Simulation summary

r2SCAN+D3(BJ) predicts that a 2D sheet of 1T-TaS$_2$ (1 monolayer) has an average nearest-neighbor distance of 2.467 Å, a separation of the outermost nuclei along the surface normal of 3.027 Å and an a of 3.374 Å.
DFT (PBE) gives MnNiTe$_2$ (space group P$\bar{3}$m1) a density of states within about 0.2 eV of the Fermi energy of 0.532 states/eV per atom, a mean Fermi velocity ⟨v$_F$⟩ of 4.511 10⁵ m/s, a spin polarization near the Fermi level of 28.37 % and a maximum spin magnetic moment on a single atom of 3.605 Bohr magnetons.
DFT-LDA predicts that the (110) surface plane of half-Heusler ZrNiSn (10.7 Å thick layer) has a WF of 4.31 eV.
DFT-LDA predicts that TaWCo$_6$ (space group P$\bar{6}$m2) has a density of states within about 0.4 eV of the Fermi energy of 0.927 states/eV per atom.
DFT (PBEsol) predicts that the (010) surface plane of Si$_2$CGe (space group Cm) (8.6 Å thick layer) (remark: doubtful: it includes the strain energy of another functional's geometry) has a surface formation energy of 1.10 J m-2.
DFT-LDA predicts that a 2D sheet of In$_2$SeS (space group P3m1) (3-layer slab) has an electron band mass of 0.15 m0.
DFT (r2SCAN) gives the (010) surface plane of alpha-CaH$_2$ (3.5 Å thick layer) a VBM depth below vacuum of 5.74 eV.
MACE-MPA-0 (machine-learned potential) predicts that BaSrTiNbO6 (space group Pmmm) has a G$_{VRH}$ of 86.74 GPa, a modulus of elasticity (Hill average) of 220.7 GPa, a highest Gamma-point phonon wavenumber of the calculated cell of 584.8 1/cm, an excess enthalpy over a mechanical mixture of P4/mmm Sr$_2$TiNbO$_6$ and P4/mmm Ba$_2$TiNbO$_6$ of 3.084 meV atom⁻¹, a ν (Hill average) of 0.272 and a longitudinal wave velocity of the polycrystalline aggregate of 6.951 km/s.
DFT-LDA predicts that the (11$\bar{2}$0) surface plane of MgS$_2$ (space group R$\bar{3}$m) (21.9 Å thick layer) (remark: doubtful: it includes the strain energy of another functional's geometry) has a surface formation energy of 0.79 J m-2.
PBE+D3(BJ) gives the point defect Bi$_{\mathrm{Zr}}$ in ZrTiSe$_4$ (space group P2/m) (+2.4% (100) epitaxial strain, dopant fraction 1/4) a substitution energy of 3.52 eV.
DFT (PBE) predicts that TaRuN (space group P4/nmm) has an a of 3.023 Å and a lattice parameter c of 7.980 Å.
DFT (PBE) predicts that the (001) surface of Y2CdZrO6 (space group P21/c) (8.6 Å film) has a conduction band minimum below the vacuum level of 3.21 eV.
WC predicts that Al$_4$Sb$_3$As (space group P$\bar{4}$3m) (remark: doubtful: it includes the strain energy of another functional's geometry) has an excess enthalpy over a mechanical mixture of F$\bar{4}$3m AlAs and F$\bar{4}$3m AlSb of 22.76 meV atom⁻¹.
PET-OMat-S (machine-learned potential) predicts that CsLuS$_2$ (space group R$\bar{3}$m) has a G$_{VRH}$ of 25.83 GPa, a modulus of elasticity (Hill average) of 64.67 GPa, a ν (Hill average) of 0.252, a longitudinal wave velocity of the polycrystalline aggregate of 3.766 km/s, an aggregate shear-wave velocity V$_S$ of 2.170 km/s and a Debye characteristic temperature from elastic data of 235.8 K.
Experimentally, NiS (R3m) has a volume of 14.02 Å³/atom (diffraction). DFT-LDA predicts that millerite (NiS) (space group R3m) has a volume of 12.8 Å^3/atom.
DFT (PBEsol) predicts that the point defect V$_{\mathrm{S}}^{0}$ (6-fold site) in Nb$_3$S$_4$ (space group P6$_3$/m) (28-atom supercell, S-rich conditions) has a formation energy E$_f$ of 3.44 eV.
rev-vdW-DF2 gives the point defect N$_{\mathrm{C}}$ in cubic ZrC (site fraction 1/16) a density of states within about 0.4 eV of the Fermi energy of 0.163 states/eV per atom.
DFT (PBE) gives a 2D sheet of GeP a conduction band minimum below the vacuum level of 4.06 eV.
HSE06@PBE predicts that a sheet of Al2SeS (space group R3m) (2 layers) has a computed VBM–CBM gap of 2.45 eV.
revPBE gives CrZn2Te3 (space group Imm2) a computed VBM–CBM gap of 0.00 eV.
DFT (PBE) predicts that K$_2$Ba$_3$SrCa$_2$ (space group R3m) has a density of states within about 0.4 eV of the Fermi energy of 1.485 states/eV per atom and an excess enthalpy over a mechanical mixture of R3m K$_2$Ba$_3$Sr$_3$ and R3m K$_2$Ba$_3$Ca$_3$ of -6.250 meV atom⁻¹.
Measurements on NaBr (Fm-3m) find a surface energy of 0.178 J/m² ((001) face, extrapolated to 0 K, cleavage or contact angle). DFT (r2SCAN) predicts that the (110) surface of rock-salt NaBr (space group Fm-3m) (4.2 Å film) has a surface formation energy of 0.28 J m-2.
Measurements on Pd3Sn (Pm-3m) find a = 3.978 Å (ordered Cu3Au type). DFT (PBE) predicts that L12 Pd3Sn (space group Pm-3m) has an a of 4.039 Å.
HSE06@PBE gives Ba$_4$HfO$_6$ (space group R$\bar{3}$c) a computed VBM–CBM gap of 4.65 eV.